tetragonal Fe$_{5}$PtCoNi$_{3}$ in P4mm
functional: PBEsol
atomic volume: 11.4 A^3/atom

tetragonal VPd$_{7}$ in I4/mmm, +3% biaxial strain parallel to (110)
functional: PET-MAD-S 1.6 (machine-learned potential)
atomic volume: 15.2 A^3/atom

ZnPo in P63mc
functional: HSE06
calculated E$_{gap}$: 0.46 eV

tetragonal U$_{2}$Pd$_{2}$Sn in P4/mbm
functional: MS-PBEl
remark: doubtful: it includes the strain energy of another functional's geometry
ΔE$_{f}$: -0.13 eV per atom

monoclinic Au$_{2}$InBi$_{2}$ in P2$_{1}$/m, +1.6% biaxial strain parallel to (100)
functional: PBEsol
ε$_{⊥}$ (normal to the (100) plane): -1.906 %

hcp Ni, strained +1.5% in shear between [0001] and [1-100]
functional: rev-vdW-DF2
density of electronic states g(E) within roughly 0.2 eV on either side of the Fermi level: 2.050 states/eV per atom
mean carrier speed at the Fermi energy: 2.054 10⁵ m/s
spin polarization around the Fermi energy: -83.30 %
maximum spin magnetic moment on a single atom: 0.619 μB
strain energy: 0.445 meV/atom
shear stress component: 0.873 GPa
experiment: unstrained Ni (Fm-3m): ordered moment = 0.6 μB (for Ni, reduced to saturation at 0 K)

CsCl-type PuS
functional: HSEsol
calculated E$_{gap}$: 0.00 eV
experiment: PuS (Fm-3m): band gap = 0.24 eV

orthorhombic ordered W$_{0.5}$Mo$_{0.5}$IrNi$_{2}$ in Amm2
functional: HSE06
remark: doubtful: it includes the strain energy of another functional's geometry
ΔE$_{f}$: -0.06 eV per atom

monoclinic Co$_{3}$AuNi$_{4}$ in Cm
functional: EAM (force field)
lowest zone-center optical phonon frequency (negative if imaginary): 62.50 cm-1

alpha-KrF$_{2}$ in I4/mmm, at p = 2 GPa
functional: HSE06+D3
cell length a: 4.017 angstrom
c-axis lattice parameter: 6.444 angstrom
crystallographic density D$_{x}$: 3.889 g cm⁻³
nearest-neighbor distance averaged over all atoms: 1.875 angstrom
shortest bond length from Kr to its first coordination sphere: 1.875 angstrom
longest Kr–neighbour distance in the first coordination sphere: 1.875 angstrom
experiment: KrF2 (I4/mmm) at ambient pressure: a = 4.179, c = 6.489 Å (single crystal, 148 K, single-crystal X-ray diffraction); KrF2 (tetragonal) at ambient pressure: density = 3.24 g/cm³ (298 K)

Gd3SnS in Pm-3m
functional: PBEsol
density of electronic states g(E) within roughly 0.2 eV on either side of the Fermi level: 1.354 states/eV per atom
spin polarization around the Fermi energy: -39.10 %
maximum spin magnetic moment on a single atom: 6.745 μB

rhombohedral Fe$_{4}$CoAl$_{2}$ in R-3m
functional: r2SCAN
density of electronic states g(E) within roughly 0.2 eV on either side of the Fermi level: 0.635 states/eV per atom
spin polarization around the Fermi energy: -37.75 %
maximum spin magnetic moment on a single atom: 2.549 μB